| Compound | Symmetry | System | Functional | Remark | Result | experiment |
|---|---|---|---|---|---|---|
| skippenite (Bi2Se2Te) | R-3m | +2.4% uniaxial strain along [0001] | mBJ | - | calculated E$_{g}$^dir 1.375 eV | unstrained Bi2Se2Te (alloy, R-3m): band gap 0.25 eV (ARPES at 10-80 K) |
| AuInS$_{2}$ | #84 | biaxially strained by +0.5% in the (001) plane | r²SCANh | - | calculated E$_{g}$^dir 4.119 eV | - |
| Cd$_{2}$Hg$_{2}$SSe$_{3}$ | #156 | - | DFT-HSE06 | - | calculated E$_{g}$^dir 0.661 eV | - |
| PNO$_{2}$F$_{6}$ | #12 | biaxially strained by -2% in the (001) plane | HSE06+D3 | - | calculated E$_{g}$^dir 5.784 eV; E$_{strained}$ − E$_{unstrained}$ 2.292 meV per atom; average in-plane stress (σ$_{xx}$ + σ$_{yy}$)/2 (tensile > 0) -0.814 GPa | - |
| BiAsSe$_{2}$Te | #166 | in the BiSbSe$_{2}$Te lattice | HSE06+D3 | - | calculated E$_{g}$^dir 1.009 eV | - |
| beta-gallium monosulfide | #194 | [11$\bar{2}$0] axis strained uniaxially by -0.75% | HSE06+D3 | - | calculated E$_{g}$^dir 2.899 eV; harmonic average of the effective mass of holes over crystal directions 0.547 m₀; E$_{strained}$ − E$_{unstrained}$ 0.456 meV per atom; uniaxial stress (+ tensile, − compressive) -0.829 GPa | unstrained GaS (P63/mmc): smallest direct gap 2.92 eV (modulated reflectance at room temperature) |
| B6As5Sb | Pm | -2% biaxial strain in the (100) plane | sX-LDA | - | calculated E$_{g}$^dir 1.305 eV | - |
| krypton | #225 | pressure: 3 GPa | HSE06+D3 | - | calculated E$_{g}$^dir 8.940 eV; harmonic average of the effective mass of holes over crystal directions 1.261 m₀ | Kr (solid, Fm-3m) at ambient pressure: band gap 11.6 eV (single crystal) |
| CsK$_{3}$Cl$_{8}$F$_{4}$ | #139 | - | DFT-HSE06 | - | calculated E$_{g}$^dir 4.307 eV; harmonic average of the effective mass of holes over crystal directions 2.486 m₀ | - |
| ordered ZrS$_{0.8}$Se$_{1.2}$ | #12 | - | HSE06+D3(BJ) | - | calculated E$_{g}$^dir 1.318 eV | - |
| gallium orthovanadate | #63 | - | DFT-HSE06 | - | calculated E$_{g}$^dir 4.952 eV | - |
| Pb$_{5}$S$_{2}$SeTe$_{2}$ | #107 | (110) plane strained biaxially by +3%, remaining dimensions unchanged | AK13 | - | calculated E$_{g}$^dir 1.607 eV | - |
| Ge2SnSSe5 | Cm | - | rev-vdW-DF2 | doubtful: the gap is so narrow that the bands may be crossed or inverted | calculated E$_{g}$^dir 0.434 eV | - |
| C$_{4}$H$_{6}$O$_{2}$S$_{2}$ | #2 | - | DD-r²SCANH | - | calculated E$_{g}$^dir 5.674 eV | - |
| GeBr$_{3}$ | #148 | - | r²SCANh | - | calculated E$_{g}$^dir 3.871 eV | - |
| La4NiO8 | Cmmm | - | PBE0 | - | calculated E$_{g}$^dir 2.825 eV | - |
| Cs$_{2}$LiBiCl$_{6}$ | #225 | in the Cs$_{2}$LiInCl$_{6}$ lattice | DFT-r2SCAN | - | calculated E$_{g}$^dir 4.422 eV | - |
| Ag$_{3}$CuSe$_{2}$ | #155 | - | HSE03 | - | calculated E$_{g}$^dir 0.606 eV | - |
| C2I4O2Pt2 | C2/c | +1.6% biaxial strain in the (010) plane | r²SCAN+D3(BJ) | - | calculated E$_{g}$^dir 1.887 eV | - |
| B$_{5}$PAs$_{3}$Sb | #160 | (0001) plane strained biaxially by +1%, remaining dimensions unchanged | DFT-PBEsol | - | calculated E$_{g}$^dir 1.345 eV | - |
| Ga$_{3}$Se$_{2}$S | #156 | biaxially strained by +1.5% in the (0001) plane | DD-RSH-CAM | - | calculated E$_{g}$^dir 1.758 eV | - |
| C$_{7}$H$_{10}$O$_{5}$ | #4 | pressure: 1.5 GPa | DD-r²SCANH | - | calculated E$_{g}$^dir 8.961 eV | - |
| ScBiO$_{4}$ | #65 | biaxially strained by +0.5% in the (010) plane | DFT-PBEsol | doubtful: the gap is so narrow that the bands may be crossed or inverted | calculated E$_{g}$^dir 0.081 eV | - |
| Cu$_{2}$InGaSe$_{4}$ | #82 | - | evGW0@PBEsol | - | calculated E$_{g}$^dir 2.486 eV | - |
| C$_{20}$H$_{16}$ | #2 | pressure: 4.5 GPa | HLE16 | - | calculated E$_{g}$^dir 3.011 eV | - |
| Ga$_{2}$ScAl$_{3}$N$_{4}$P$_{2}$ | #8 | biaxially strained by +2% in the (001) plane | DFT-HSE06 | - | calculated E$_{g}$^dir 0.819 eV; E$_{strained}$ − E$_{unstrained}$ 8.116 meV per atom; average in-plane stress (σ$_{xx}$ + σ$_{yy}$)/2 (tensile > 0) 4.313 GPa | - |
| BeCu$_{2}$GeS$_{4}$ | #82 | - | ωB97X | - | calculated E$_{g}$^dir 7.246 eV | - |
| Pb$_{2}$As$_{2}$S$_{3}$Po$_{2}$ | #164 | - | r²SCAN+rVV10 | - | calculated E$_{g}$^dir 0.197 eV | - |
| HSbS$_{2}$ | #12 | - | ωB97X | - | calculated E$_{g}$^dir 6.732 eV; median optical transition energy 9.729 eV | - |
| In$_{4}$Al$_{3}$P$_{5}$As$_{2}$ | #160 | uniaxially strained by +3% along [11$\bar{2}$0], zero transverse strain | BLYP+D3 | - | calculated E$_{g}$^dir 0.822 eV | - |
| RbKCdO2 | I4mm | +3% biaxial strain in the (001) plane, other dimensions held | DFT-HSE06 | - | calculated E$_{g}$^dir 2.946 eV; median optical transition energy 7.734 eV; E$_{strained}$ − E$_{unstrained}$ 5.880 meV per atom; average in-plane stress (σ$_{xx}$ + σ$_{yy}$)/2 (tensile > 0) 1.290 GPa | - |
| SrTeWO$_{6}$ | #143 | - | MS2 | - | calculated E$_{g}$^dir 3.111 eV | - |